As1 Mn1 Pd2 (Fm$\bar{3}$m) was studied in r2SCAN, where its atomic volume equals 15.3 Å3/atom. Within r2SCAN, Te2 Ti3 (I4/mmm) is found to have an atomic volume of 22.9 Å3/atom. BiAlS2 (P21) was studied in r2SCAN, where its atomic volume equals 25.4 Å3/atom. V2Mn3CoGa2 (R3m) was studied in r2SCAN, where its atomic volume equals 13.4 Å3/atom. Within r2SCAN+rVV10, O15 Pb5 Ti4 Zr1 (Cmm2) is found to have an atomic volume of 13.1 Å3/atom. Mn1 Ru3 Si8 (C2/m) was studied in r2SCAN, where its atomic volume equals 13.7 Å3/atom. Within r2SCAN, Mn$_{2}$GaC MAX phase (P6$_{3}$/mmc) is found to have an atomic volume of 11.3 Å3/atom. Within HSE06+D3, C22F14 (C2/m) is found to have an atomic volume of 12.9 Å3/atom. Measurements on it find a volume of 12.50 Å³/atom (diffraction). Within r2SCAN+rVV10, Cu2 Sn1 Th2 (P4/mbm) is found to have an atomic volume of 22.4 Å3/atom. Br3 Ca3 N1 (P2$_{1}$/m) was studied in r2SCAN+rVV10, where its atomic volume equals 24.3 Å3/atom. Within r2SCAN, K3 S4 Sb1 (I$\bar{4}$3m) is found to have an atomic volume of 29.1 Å3/atom. In the lab, K3 S4 Sb1 (Cmc21) shows a volume of 29.12 Å³/atom (diffraction). Within r2SCAN+D4, ZrGeTe4 (Cmc21) is found to have an atomic volume of 30.4 Å3/atom. Measurements on it find a volume of 29.04 Å³/atom (150 K, diffraction). monoclinic CsSnCl$_{3}$ was studied in r2SCAN+rVV10, where its atomic volume equals 33.1 Å3/atom. Experimentally, it has a volume of 34.30 Å³/atom (diffraction). MgBeO2 (I-42d) was studied in r2SCAN, where its atomic volume equals 9.0 Å3/atom. Ca2NI (P63/mmc) was studied in r2SCAN, where its atomic volume equals 22.8 Å3/atom. Within r2SCAN+rVV10, Sb1 Sc5 Se4 (Immm) is found to have an atomic volume of 21.2 Å3/atom.